DFT results

At the rSCAN level, B4N3P in Imm2, No. 44 shows a calculated Eg (direct) of 1.419 eV.
At the PBEsol0 level, zinc-blende CdSe in F-43m (+1.5% biaxial strain in the (111) plane, other dimensions held) shows a calculated Eg (direct) of 1.679 eV. When unstrained CdSe (zincblende, F-43m) is measured, the band gap is 1.7 eV (300 K).
According to r²SCAN, Cd3Se2Te in P3m1, No. 156 (+3% biaxial strain in the (0001) plane, other dimensions held) has a calculated Eg (direct) of 0.550 eV.
At the LAK level, Zn3Cd3SSe5 in P3m1, No. 156 shows a calculated Eg (direct) of 1.511 eV.
According to HSE, Ti3ZrO8 in C222, No. 21 (+3.6% shear strain between [100] and [010]) (remark: doubtful: the cells may differ in a second way, such as a distortion that only some of them made, so their differences needn't come from the stated change) has a calculated Eg (direct) of 3.803 eV.
At the GGA-PBEsol level, Na2CO3 in C2/m (+3% uniaxial strain along [001], other dimensions held) shows a calculated Eg (direct) of 3.848 eV.
According to HSE06@PBE, Ta2O5 in Cmmm (+0.5% biaxial strain in the (100) plane) has a calculated Eg (direct) of 4.557 eV. As measured, unstrained Ta2O5 (Amm2) has a band gap of 4.0 eV (powder, diffuse reflectance).
At the HSE level, ZnCdO2 in P3m1, No. 156 shows a calculated Eg (direct) of 1.079 eV.